Calculations on Fe2NiGa (space group P42/mmc) with DFT (PBE) yield a net moment of 1.2 μB/atom. In the lab, Fe2NiGa (inverse Heusler, Hg2CuTi type, F-43m) shows a saturation moment per atom of 1.222 μB (SQUID magnetometry).

Calculations on cubic SrIr2 (space group Fd-3m) with DFT (r2SCAN) yield a net moment of 0.2 μB/atom.

With DFT (r2SCAN), we obtain for cubic La3Se4 (space group I-43d) a net moment of 0.0 μB/atom.

Calculations on Li18Ge4O17 (space group I-4) with DFT (r2SCAN) yield a net moment of 0.0 μB/atom.

With DFT (PBE), we obtain for westerveldite (iron monoarsenide) a net moment of 0.0 μB/atom.

With r2SCAN+rVV10, we obtain for orthorhombic LuBiCl6 (space group Amm2) a net moment of 0.0 μB/atom.

With DFT (PBE), we obtain for Cs2Tl2Bi (space group Cmce) a net moment of 0.0 μB/atom.

Calculations on monoclinic Ra2SrMoO6 (space group P21) with DFT (r2SCAN) yield a net moment of 0.0 μB/atom.

With DFT (PBE), we obtain for tetragonal Ti5PdSb2 (space group I4/mcm) a net moment of 0.0 μB/atom.

Calculations on tetragonal Ca3La3Sb4 (space group P4/nmm) with DFT (r2SCAN) yield a net moment of 0.0 μB/atom.

Calculations on triclinic CoMn2Fe3O8 (space group P-1) with DFT (r2SCAN) yield a net moment of 0.5 μB/atom.

With r2SCAN+U, we obtain for NaTi2SbO6 (space group P4mm) a net moment of 0.0 μB/atom.

With DFT (r2SCAN), we obtain for D019 Mg0.25Cd0.75 (space group P63/mmc) a net moment of 0.0 μB/atom.

Calculations on Li3AlHfO5 (space group Cm) with DFT (r2SCAN) yield a net moment of 0.0 μB/atom.

Calculations on h-ZrRuP (space group P-62m) with DFT (PBE) yield a net moment of 0.0 μB/atom.

With r2SCAN+U, we obtain for monoclinic Li2CoO3 (space group C2/m) a net moment of 0.8 μB/atom.